Simulation summary

- InCu₂AgCo₂ (space group P3m1): DFT (PBEsol) volume 13.3 Å³/atom
- ZnIn2Se4 (space group R3m), +3% biaxial strain in the (0001) plane: vdW-DF2 volume 31.3 Å³/atom [measured: unstrained ZnIn2Se4 (I-4): volume = 26.60 Å³/atom (diffraction)]
- Fe2CoPtNi2 (space group P4mm): DFT (PBEsol) volume 11.6 Å³/atom
- ordered In₀.₅Ga₀.₅Bi (space group C2/m), +2.4% biaxial strain in the (001) plane: PET-MAD-S 1.6 (machine-learned potential) volume 28.9 Å³/atom